Calculated properties

BaZn2P2 (Pnma) | r²SCAN | average Bader charge of Ba 1.36 e | average Bader charge of Zn 0.55 e | average Bader charge of P -1.23 e
CrO4P (Pnma, #62) | r2SCAN+U (remark: Some of its fitted couplings may be false, so none of these values can be relied on) | Weiss temperature 6.3 K
CaY2SnN (P4/mmm) | r²SCAN (remark: metallic, and in good metals electrons carry most of the heat) | Wiedemann–Franz electronic thermal conductivity at 300 K 20 W/m-K | bulk modulus divided by modulus of rigidity 1.33 | compressional wave velocity 5.66 km s⁻¹ | transverse wave speed c_T 3.47 km s⁻¹ | average sound velocity 3.83 km s⁻¹ | θ_D 405 K | theoretical minimum κ_L 0.89 W/m-K
SrIrZn (Imma) | r²SCAN | bandwidth of hyperbolic dispersion 0.00 eV | interband ε_2 averaged over 800–2500 nm 38
CoRhTiSe4 (cobalt rhodium titanium selenide) (Cm, #8) | r²SCAN | dE_g/dP -27.7 meV/GPa | calculated bandgap volume deformation potential α_V 1.61 eV | calculated direct-gap volume deformation potential a_V 0.76 eV | fractional change in magnetic moment per fractional change in volume 0.29 | bulk modulus B 58.1 GPa
GeNaO5Sb (C2/c, #15) | r²SCAN | 4s-projected electron count per Ge site in the occupied bands 0.5 | occupied Ge 4s band center relative to the valence band maximum -7.19 eV | 4p-projected electron count per Ge site in the occupied bands 1.0 | occupied Ge 4p band center relative to the valence band maximum -3.98 eV | 5s-projected electron count per Sb site in the occupied bands 0.7 | occupied Sb 5s band center relative to the valence band maximum -8.23 eV
intermetallic LaPtAuSn2 (P4/nmm, #129) | r²SCAN | intensity reflection coefficient at 450 nm 46 % | intensity reflection coefficient at 550 nm 50 % | intensity reflection coefficient at 633 nm 49 % | intensity reflection coefficient at 650 nm 49 %
intermetallic TiPdPt4 (Cmmm, #65) | r²SCAN | L* 86 | a* coordinate in CIELAB color space -2 | b* value 2 | colour coordinate C* (CIELAB) 3
LaPt2Au3 (Imm2) | r²SCAN | minimum Au–Au interatomic distance 2.72 Å | minimum Pt–Au interatomic distance 2.72 Å | minimum La–Pt interatomic distance 3.15 Å
Pb3VCl8 (lead vanadium chloride) (C222, #21) | r2SCAN+U+rVV10 shifted to the HSE06 gap | refractive index n (λ → ∞) 1.96 | electronic dielectric constant 3.83 | real refractive index (589 nm) 2.04 | zero-frequency electronic birefringence Δn(0) 0.077 | birefringence value (Δn) at λ = 589 nm 0.110 | photon energy at which the direct absorption coefficient reaches 1 μm⁻¹ 2.80 eV
Ge2La3Si4 (C2/m, #12) | r²SCAN | ρλ along the worst axis 24.1 ×10⁻¹⁶ Ω m²
V3S (P42/nbc) | r²SCAN | intensity reflection coefficient at 450 nm 57 % | intensity reflection coefficient at 550 nm 60 % | intensity reflection coefficient at 633 nm 59 % | intensity reflection coefficient at 650 nm 59 %
CaRh6Sn6 (Immm) | r²SCAN | minimum Rh–Sn interatomic distance 2.69 Å | minimum Sn–Sn interatomic distance 2.83 Å | minimum Ca–Sn interatomic distance 2.91 Å
SrCr2SnO6 (strontium chromium tin oxide) (R3, #146) | r2SCAN+U | DOS effective mass m_d* of the conduction band 0.66 m₀ | conduction band effective density of states N_c at 300 K 1.3e+19 cm⁻³ | CB1–CB2 separation within the CBM spin channel 0.51 eV | effective mass of a hole (m*_h) 11 m₀ | hole DOS mass m_dh 16 m₀ | effective density of states at the valence band edge at 300 K 1.6e+21 cm⁻³
AgNiPdF6 (silver nickel palladium fluoride) (P4_2nm, #102) | r2SCAN+U | μ_0M_s 0.098 T | spin polarization at E_F -100 %
BaUNpS6 (P-31c) | HSE06 | calculated E_g^dir 2.18 eV
C12H8B2Br2O2 (P2_1/c, #14) | r2SCAN+rVV10 | energy separation between the two highest valence bands 0.00 eV
(NH4)2CuBr4·2H2O (P4_2/mnm, #136) | r2SCAN+rVV10 shifted to the HSE06 gap | refractive index n (λ → ∞) 1.76 | electronic dielectric constant 3.09 | real refractive index (589 nm) 1.81 | zero-frequency electronic birefringence Δn(0) 0.060 | birefringence value (Δn) at λ = 589 nm 0.078 | Abbe number 15 [measured: refractive index = 1.725 (powder, at 589 nm, along c, grain immersion in white light)]
Nd2Ni12P7 (P-6) | r²SCAN | unscreened Drude plasma frequency ħω_p 2.02 eV | lowest of the three principal unscreened plasma energies 1.33 eV | ħω of the lowest plasmon 18.63 eV | −Re(ε)/Im(ε) at a wavelength of 633 nm 0.03 | solar absorptance at zero transmittance 45 % | T_vis of a 10 nm film 33 %
intermetallic W2NiIr (Pmm2, #25) | r²SCAN | average Bader charge of W 0.69 e | average Bader charge of Ni -0.31 e | average Bader charge of Ir -1.06 e
HfCo3Si2 (C2/m) | r²SCAN | PDOS(E_F) of hafnium 5d orbitals per eV per atom of Hf 0.37 | PDOS(E_F) of cobalt 3d orbitals per eV per atom of Co 0.56 | PDOS(E_F) of silicon 3p orbitals per eV per atom of Si 0.12
BaSrZn3 (Cmcm) | r2SCAN+rVV10 | DOS at the Fermi level 0.80 per eV per atom
intermetallic Mn4Pd5In (Pmmm, #47) | r²SCAN | avg. Bader vol. (Mn) 11.6 Å3 | avg. Bader vol. (Pd) 18.1 Å3 | avg. Bader vol. (In) 15.9 Å3
La3Ru2Cu (P4/mmm) | r²SCAN | ΔE_f -0.14 eV per atom